Formula & Space group & Case & Method & Remark & Result & lab value \\
\hline
silicon nitride & Fd$\bar{3}$m & in the Ge$_3$N$_4$ lattice & PBE0@PBE & - & computed bandgap energy 4.6 eV & unstrained Si3N4 (amorphous): band gap = 5.0 eV (298 K) \\
manganese monosilicide & F$\bar{4}$3m & - & PBE+D2 & doubtful: it includes the strain energy of another functional's geometry & ΔE relative to P213 1292 meV atom⁻¹ & - \\
InAlO3 & Cm & - & PBE & doubtful & hole effective mass (harmonic mean over directions) 3.255 m0 & - \\
PbSnC2 & P-4m2 & - & LDA & - & volume 17 A^3/atom & - \\
CdSnO$_2$ & P4mm & - & PBE+D3(BJ) & - & m$_e$* 0.37 m0 & - \\
ordered W$_{0.25}$Mo$_{0.75}$Se$_2$ & Imm2 & biaxial ε$_∥$ = -0.8%, (010) plane & PBE+D3(BJ) & - & lattice parameter a 3.253 Å; b-axis lattice constant 25.56 Å; c-axis lattice parameter 5.635 Å; D$_{calc}$ 7.823 g/cm³; mean nearest-neighbour (NN) spacing 2.524 Å; smallest first-neighbour distance of tungsten 2.525 Å & - \\
ordered NiGe$_{0.5}$Si$_{0.5}$ & P2$_1$/m & - & PBEsol & - & ΔE$_f$ -0.5 eV per atom & - \\
spinel cadmium chromium sulfide & Fd$\bar{3}$m & moments aligned ferromagnetically & PBE & - & largest local magnetic moment (spin contribution) 2.759 μ_B & CdCr2S4 (normal cubic spinel, Fd-3m): ordered moment = 3 μB (single crystal, for Cr, 2 K, SQUID magnetometry) \\